DFT results

BLYP run on NiCr2O4 (Fd-3m) finished: volume = 10.7 Å^3/atom [observed: volume = 10.24 Å³/atom (302 K, diffraction)]